Calculations on PdAgCu3 [C2/c] with EAM (force field) yield a cell volume per atom of 14 Å³ per atom.
Calculations on BaSrSTe [R3m] with WC yield an enthalpy of formation of -1.9 eV per atom.
Calculations on CsIF [I4/mmm] with hybrid DFT (HSE06) yield a bulk modulus B of 18 GPa.
With SG4, we obtain for HgGe3C2 [P3m1] a calculated energy gap of 0.0 eV.
Calculations on Zn2P2O7 [P2_1/c] with DFT (r2SCAN) yield an average Zn-site bond length (6 nearest neighbors) of 2.143 angstrom.
Calculations on Cu3CdSn2O6 [P4mm] with rev-vdW-DF2 yield an enthalpy of formation of -0.9 eV per atom.
Calculations on Ta3W2Mo3 [Pmmm] (+2% equibiaxial strain in (001)) with DFT (r2SCAN) (remark: doubtful: two programs disagree under PBEsol) yield a 589 nm refractive index of 3.307, an optical extinction coefficient at a wavelength of 589 nm of 3.182 and an optical extinction coefficient at a wavelength of 193 nm of 3.207.
With DFT-PBEsol, we obtain for PdPt3Sn8 [Pm-3m] (remark: doubtful) an electronic density of states near the Fermi level (within about 0.4 eV) of 0.423 states/eV per atom.
Calculations on CaSn2Te3 [P-3m1] with optB86b-vdW yield a calculated direct gap E_g,dir of 0.623 eV.
Calculations on CoPd2CuSn4 [P3m1] with PET-OMat-S (machine-learned potential) yield an arithmetic mean of the Voigt and Reuss shear moduli of 28.41 GPa, a Hill-averaged Young's modulus of 77.73 GPa, an elastic stiffness c11 of 119.7 GPa, an elastic stiffness c12 of 90.95 GPa, an elastic stiffness c13 of 79.27 GPa and an elastic stiffness c33 of 145.2 GPa.
Calculations on InAl4AsSb4 [I-4] (at 1 GPa) with hybrid DFT (HSE06) yield a calculated energy gap of 1.8 eV.
With DFT-PBEsol, we obtain for BaFCl [P4/nmm] a calculated energy gap of 5.2 eV.
Calculations on Hg5S2Se2Te [C2/m] with PET-MAD-S 1.6 (machine-learned potential) (remark: without LO-TO splitting) yield a highest optical phonon frequency at Γ of 238 cm^-1.
Calculations on MgIn7La4Pt2Li2 [P1] (-1.5% biaxial strain in the (001) plane) with DFT (r2SCAN) (remark: doubtful) yield a smallest first-neighbour distance of lithium of 2.742 angstrom.
With r2SCAN+rVV10, we obtain for C10H10O2S2 [C2/c] (-0.75% equibiaxial strain in (010)) (remark: doubtful) a hole conductivity effective mass (directional harmonic mean) of 3.449 m0.
Calculations on ZrTi2V6 [C2/m] (under 5 GPa) with DFT (r2SCAN) yield a cell volume per atom of 15 Å³ per atom.
With LAK, we obtain for Al2SiO5 [Pnnm] (under 16 GPa) a strong-absorption onset (α = 10 μm⁻¹) of 8.421 eV, a reflectance (589 nm) of 5.428 %, a 589 nm refractive index of 1.607, an optical extinction coefficient at a wavelength of 589 nm of 0.000, a 193 nm refractive index of 1.756 and an optical extinction coefficient at a wavelength of 193 nm of 0.019. As measured, Al2SiO5 (andalusite, Pnnm) at ambient pressure has a refractive index of 1.639 (at 589 nm, mean over directions).
With N12-SX, we obtain for SnZnSi2O6 [R3] (in the SnZnGe2O6 lattice) a calculated direct gap E_g,dir of 4.326 eV.
Calculations on SnAu2SbBi2 [Cm] (under 3 GPa) with DFT-PBEsol yield a lattice parameter along the a axis of 8.217 angstrom, a b-axis length of 4.814 angstrom, a c lattice constant of 8.340 angstrom, a calculated density of 11.28 g/cm³, an average nearest-neighbour interatomic distance of 2.865 angstrom and a smallest first-neighbour distance of tin of 2.825 angstrom.
Calculations on PbCdS2 [P3m1] (under 2 GPa) with DFT-PBEsol (remark: doubtful) yield a hole conductivity effective mass (directional harmonic mean) of 0.619 m0.
Calculations on anorpiment (As2S3) [P-1] (under 0.5 GPa) with PET-OMAD-S+D3(BJ) (machine-learned potential) yield a cell volume per atom of 21 Å³ per atom. Experimentally, As2S3 (P-1) at ambient pressure has a volume of 24.42 Å³/atom (diffraction).
With DFT (r2SCAN), we obtain for LaCoNb2O7Cl [P4/mmm] a net spin moment of 0.2 μB per atom.
With r2SCAN+D3(BJ), we obtain for WZr2S4Se2 [P-6m2] an enthalpy of formation of -1.3 eV per atom.
With DFT (r2SCAN), we obtain for TiAgGa [P63/mmc] a bulk modulus B of 123 GPa.